{"compound": "SbI3Cl8", "space_group": "P-1", "method": "optB88-vdW", "remark": "doubtful", "mean electron effective mass [electron masses]": 2.03}
{"compound": "ordered ScIn0.5Ga0.5O3", "space_group": "#8", "system": "uniaxial strain ∥ [010]: +1.5%, transverse dimensions constant", "method": "DFT (PBE)", "remark": "doubtful", "hole mass (harmonic mean over directions) [m_e]": 1.643}
{"compound": "GeSi2", "space_group": "#164", "system": "-2% biaxial strain parallel to (0001)", "method": "Tersoff (force field)", "lowest optical phonon at the zone centre (negative if imaginary) [cm⁻¹]": 116.9}
{"compound": "BiSbSeTe2", "space_group": "#160", "system": "+1.5% biaxial strain parallel to (0001)", "method": "PET-OMAD-S+D3(BJ) (machine-learned potential)", "energy relative to the unstrained cell [meV/atom]": 2.102, "mean in-plane stress, positive in tension [GPa]": 0.788}
{"compound": "La3Cs3Si2I4", "space_group": "#9", "method": "PET-OMat-S+D3(BJ) (machine-learned potential)", "volume [Å³ per atom]": 43.2}
{"compound": "PbNbCSn", "space_group": "P3m1", "method": "DFT (PBE)", "formation energy [eV per atom]": 0.65}
{"compound": "rock-salt lithium chloride", "system": "(110) in-plane biaxial strain of +2%, no out-of-plane cell relaxation", "method": "PET-OMAD-S (machine-learned potential)", "remark": "without LO-TO splitting", "highest zone-center phonon frequency [cm⁻¹]": 186, "experimental value": "LiCl (Fm-3m): highest zone-centre phonon 201 cm⁻¹ (film, far-infrared transmission)"}
{"compound": "ordered TiS0.25Se1.75", "space_group": "#156", "method": "rev-vdW-DF2", "formation energy [eV per atom]": -1.19}
{"compound": "Sr2InNbN4", "space_group": "C2/m", "method": "DFT (PBE)", "lattice constant a [Å]": 11.72, "lattice constant b [Å]": 3.324, "lattice constant c [Å]": 6.026, "density [g/cm³]": 6.288, "mean distance to the nearest neighbour [Å]": 2.294, "β of the conventional cell [°]": 98.86}
{"compound": "PdNiSi2", "space_group": "#11", "method": "DFT (PBEsol)", "density of states within about 0.2 eV of the Fermi level [states/eV per atom]": 0.324}
{"compound": "InAl2Sb3", "space_group": "P1", "system": "+4.5% uniaxial strain along [001]", "method": "r2SCAN+D3(BJ)-ATM", "volume [Å³ per atom]": 31.5}
{"compound": "AlGa2N3", "space_group": "#8", "system": "-4.5% biaxial strain parallel to (100)", "method": "DFT (PBE)", "longest distance from N to its first shell of neighbours [Å]": 1.961, "strain normal to the (100) plane [%]": 3.409}
{"compound": "NbSi2C3", "space_group": "#119", "system": "uniaxial strain ∥ [001]: -3%, transverse dimensions constant", "method": "DFT (PBEsol)", "density of states within about 0.2 eV of the Fermi level [states/eV per atom]": 0.394, "energy relative to the unstrained cell [meV/atom]": 10.57, "uniaxial stress, positive in tension [GPa]": -9.528}
{"compound": "YKF2I2", "space_group": "#160", "method": "PBE+rVV10L", "remark": "doubtful", "mean electron effective mass [electron masses]": 3.56}
{"compound": "Cd3PbS2Se2", "space_group": "#8", "method": "DFT (PBEsol)", "formation energy [eV per atom]": -0.47}
{"compound": "Al2ScYN4", "space_group": "#166", "method": "DFT-LDA", "formation energy [eV per atom]": -1.80}
{"compound": "Zn2SeTe", "space_group": "Pmmm", "method": "PET-OMat-S (machine-learned potential)", "elastic Debye temperature [K]": 257.3}
{"compound": "SnPbTe2", "space_group": "#51", "system": "+1% biaxial strain parallel to (001)", "method": "WC", "remark": "doubtful", "density of states within about 0.2 eV of the Fermi level [states/eV per atom]": 0.097}
{"compound": "ZrSi2N4", "space_group": "#6", "system": "uniaxial [010] strain of -3.6%", "method": "DFT (PBE)", "lattice constant a [Å]": 7.901, "lattice constant b [Å]": 2.976, "lattice constant c [Å]": 7.900, "density [g/cm³]": 3.973, "mean distance to the nearest neighbour [Å]": 1.795, "shortest distance from Zr to its first shell of neighbours [Å]": 1.945}
{"compound": "ordered Hf0.5Ti0.5TaSi4", "space_group": "#6", "method": "DFT (PBE)", "formation energy [eV per atom]": -0.41}
{"compound": "h-BN", "space_group": "P63/mmc", "method": "non-SCC DFTB+LJ (tight binding)", "mean electron effective mass [electron masses]": 0.57}
{"compound": "ordered Hg0.5Mg0.5Se0.5Te0.5", "space_group": "#160", "method": "DFT (PBEsol)", "density [g/cm³]": 5.878, "mean distance to the nearest neighbour [Å]": 2.677, "lattice constant a [Å]": 4.437, "lattice constant c [Å]": 21.45, "mean distance from the Mg site to its 4 nearest neighbours [Å]": 2.676}
{"compound": "PbSi4C5", "space_group": "I-4m2", "method": "DFT (PBEsol)", "elastic constant C33 [GPa]": 318.2, "elastic constant C44 [GPa]": 166.9, "Poisson's ratio (Hill average)": 0.205, "longitudinal speed of sound in a polycrystal [km/s]": 8.385, "transverse speed of sound in a polycrystal [km/s]": 5.106, "elastic Debye temperature [K]": 741.1}
{"compound": "ordered Sn0.2Si0.8C", "space_group": "#82", "system": "pressure: 6 GPa", "method": "PBE0@PBE", "calculated band gap [eV]": 3.13}
{"compound": "In2Ag", "space_group": "#164", "method": "DFT (PBEsol)", "volume [Å³ per atom]": 21.8, "experimental value": "In2Ag (I4/mcm): volume 22.17 Å³/atom (diffraction)"}
{"compound": "laitakarite (Bi4Se3)", "system": "+1.6% biaxial strain parallel to (0001)", "method": "LDA (VWN)", "calculated band gap [eV]": 0.00}
{"compound": "ordered W0.5Mo0.5O3", "space_group": "#123", "method": "revPBE", "formation energy [eV per atom]": -1.96}
{"compound": "cubic potassium hexachlorostannate", "space_group": "#225", "system": "uniaxial [111] strain of -1%", "method": "DFT (r2SCAN)", "calculated band gap [eV]": 2.97}
{"compound": "MoRe", "space_group": "Pm-3m", "system": "at 16 GPa", "method": "DFT (PBE)", "density [g/cm³]": 15.98, "mean distance to the nearest neighbour [Å]": 2.670, "shortest distance from Mo to another atom [Å]": 2.670}
{"compound": "VTaO5", "space_group": "#12", "method": "HSEsol", "calculated smallest direct gap [eV]": 2.858}
{"compound": "strontium chromate", "space_group": "#141", "method": "LAK", "mean electron effective mass [electron masses]": 1.38}
{"compound": "K2SbNbO6", "space_group": "Pmm2", "method": "DFT (PBE)", "remark": "doubtful: it includes the strain energy of another functional's geometry", "formation energy [eV per atom]": -1.86}